Compound, Space group, System, expt., Functional, Computed bandgap [eV]
orthorhombic Al₃GaInSb₅, Imm2, -, -, hybrid DFT (HSE06), 1.30
Ba4SeTe3, Cmmm, -, -, hybrid DFT (HSE06), 2.29
trigonal AlAgSe₂, P3m1, keeping the AgAlS₂ lattice, unstrained AlAgSe2 (I-42d): band gap = 2.55 eV, r²SCAN+D3(BJ), 1.48
rhombohedral Zn₂Mg₃S₅, R3̄m, -, -, DD-r²SCANH, 2.99
TiNiGe, Pnma, "+1.5% biaxial strain in the (001) plane, other dimensions held", -, hybrid DFT (HSE06), 0.00
KHS, P21/m, +2.4% biaxial strain in the (001) plane, -, hybrid DFT (HSE06), 4.27
VNi2Si3, P-4m2, -, -, DFT (PBEsol), 0.00
monoclinic ZnMg₂I₆, C2/m, keeping the Mg₂CdI₆ lattice, -, r²SCAN+D3(BJ), 2.82
Mo, Ibam, -, "Mo (Im-3m): band gap = 0 eV (a metal, no gap)", hybrid DFT (HSE06), 0.00
rhombohedral Ta₃N₂, R3̄c, -, -, hybrid DFT (HSE06), 0.00
trigonal WTaSe₃Te, P3m1, -, -, r²SCAN+rVV10, 0.00
BeZnGe2Sb3P, P1, -, -, evGW0@r²SCAN, 0.77
KBC, P63/mmc, -, -, hybrid DFT (HSE06), 1.11
rhombohedral Hf₃S₅Te, R3, -, -, r²SCANh, 1.57
triclinic SnCu₂BeSe₃S, P1, -, -, GW (G0W0@r²SCAN), 0.96
tetragonal ZnAgCuSiTe₄, I4̄, -, -, HISS, 1.32